First-principles data

Calculations on rhombohedral Li2Sb2O3Te3 [R3, No. 146] (-3% uniaxial strain along [0001]) with PBEsol yield a mean ε_trans of 0.767 %.
With PET-OMat-S (machine-learned potential), we obtain for hexagonal HfWN2 [P-6, No. 174] a Hill shear modulus of 146.9 GPa, an isotropic Young's modulus in the Voigt–Reuss–Hill (VRH) scheme of 376.2 GPa, an elastic modulus C11 of 454.4 GPa, an elastic modulus C12 of 228.4 GPa, an elastic modulus C13 of 158.2 GPa and an elastic modulus C33 of 574.2 GPa.
With r2SCAN, we obtain for hexagonal CuAl [P-6m2, No. 187] (-2.25% uniaxial strain along [0001]) a V/N of 13.1 Å3/atom. When unstrained CuAl (C2/m) is measured, the volume is 14.03 Å³/atom (diffraction).
With PBE, we obtain for tetragonal CsRb [P4/mmm, No. 123] (+1% biaxial strain in the (100) plane) an electronic density of states near the Fermi level (within about 0.2 eV) of 0.988 states/eV per atom, a mean Fermi speed of 4.590 10⁵ m/s, a strain-induced change in total energy of 0.378 meV atom⁻¹ and an average of the two in-plane principal stresses (tension taken as positive) of 0.052 GPa.
Calculations on wurtzite indium monoantimonide with CHGNet 0.3.0 (machine-learned potential) yield a V/N of 36.6 Å3/atom. In experiments on InSb (F-43m), the volume is 33.85 Å³/atom (diffraction).
With rev-vdW-DF2, we obtain for monoclinic Li6F5Br [P2/m, No. 10] (remark: doubtful) a directionally averaged hole effective mass (harmonic mean) of 0.577 m_0.
Calculations on tetragonal Pb3SSeTe [I4mm, No. 107] with PBEsol yield a V/N of 29.4 Å3/atom.
Calculations on Ba2ScNbO6 [P4/mmm] with PBEsol yield an E_form of -3.16 eV/atom.
With PBE, we obtain for hexagonal HoNi3Ga2 [P-62m, No. 189] a unit cell dimension a of 8.752 Å and a cell parameter along the c axis of 4.069 Å.
With PBE+U, we obtain for hexagonal SrMnSi3O9 [P-6c2, No. 188] a unit cell dimension a of 6.533 Å and a cell parameter along the c axis of 9.781 Å.
With AM05, we obtain for monoclinic Ta2W3C2N3 [Pm, No. 6] a V/N of 10.4 Å3/atom.
With r2SCAN, we obtain for trigonal LaY [P3m1, No. 156] (+1.5% shear strain between [1-100] and [11-20]) an electronic density of states near the Fermi level (within about 0.2 eV) of 1.494 states/eV per atom, a strain-induced change in total energy of 0.348 meV atom⁻¹ and a shearing stress of 0.221 GPa.
Calculations on Na2InMnF8 [Cmcm] with PBE+U yield a unit cell dimension a of 7.190 Å, a lattice constant b of 14.20 Å and a cell parameter along the c axis of 6.682 Å.
Calculations on Sb2AsPO10 [C2] (-1.5% uniaxial strain along [001]) with PBE yield a unit cell dimension a of 6.843 Å, a lattice constant b of 8.496 Å, a cell parameter along the c axis of 7.081 Å, a crystal density of 4.539 g cm⁻³, a nearest-neighbor distance averaged over all atoms of 1.719 Å and a minimum first-shell coordination distance d_min of P of 1.553 Å.
With PBEsol, we obtain for trigonal cadmium metaarsenate [P-31m, No. 162] (+3% biaxial strain in the (0001) plane) a V/N of 11.6 Å3/atom. In experiments on unstrained CdAs2O6 (P-31m), the volume is 10.91 Å³/atom (293 K, diffraction).
With PBEsol, we obtain for trigonal FeCoNi [P3m1, No. 156] a mean Fermi speed of 2.407 10⁵ m/s, a spin polarization around the Fermi energy of -60.33 % and a largest local spin magnetic moment μ_spin of 2.309 μ_B.
With MACE-MPA-0 (machine-learned potential), we obtain for hexagonal Ni2AsSb [P-6m2, No. 187] (at 8 GPa) a V/N of 15.2 Å3/atom.
With MACE-MPA-0 (machine-learned potential), we obtain for monoclinic Sc4HfGeSi2O14 [Cm, No. 8] (remark: without LO-TO splitting) a highest phonon wavenumber at q = 0 (without LO–TO splitting) of 995 1/cm.
Calculations on rhombohedral In4AlP5 [R3m, No. 160] (-2% biaxial strain in the (0001) plane) with PET-OMat-S (machine-learned potential) yield a strain-induced change in total energy of 8.804 meV atom⁻¹ and an average of the two in-plane principal stresses (tension taken as positive) of -2.880 GPa.
With r2SCAN, we obtain for trigonal ScCu2InO4 [P-3m1, No. 164] (-1% biaxial strain in the (0001) plane) a strain-induced change in total energy of 1.859 meV atom⁻¹ and an average of the two in-plane principal stresses (tension taken as positive) of -2.283 GPa.
With WC, we obtain for TiV [Pm-3m] (remark: doubtful) an electronic density of states near the Fermi level (within about 0.2 eV) of 2.292 states/eV per atom and a mean Fermi speed of 3.026 10⁵ m/s.
With PBEsol, we obtain for MnCoPI [P3m1] a calculated band gap E_g of 0.00 eV.
Calculations on monoclinic Ge3Si3N8 [Cc, No. 9] (+1% biaxial strain in the (100) plane) with r2SCAN+D3(BJ)-ATM (remark: doubtful) yield a directionally averaged hole effective mass (harmonic mean) of 1.553 m_0.
With r2SCAN, we obtain for orthorhombic Zr11VO24 [Pmm2, No. 25] a magnetic moment of 0.03 μB/atom.